Calculated properties

| Crystal | Symmetry | Method | Calculated band-gap energy [eV] | lab value |
|---|---|---|---|---|
| CuGa2InO4 | P-6m2 | GGA-PBEsol | 0.0 | - |
| ordered In0.75Ga0.25P | P-43m | HSE | 1.9 | In0.75Ga0.25P (P63mc): band gap 1.6 eV (nanostructure, 10 K, photoluminescence assigned to band-to-band emission) |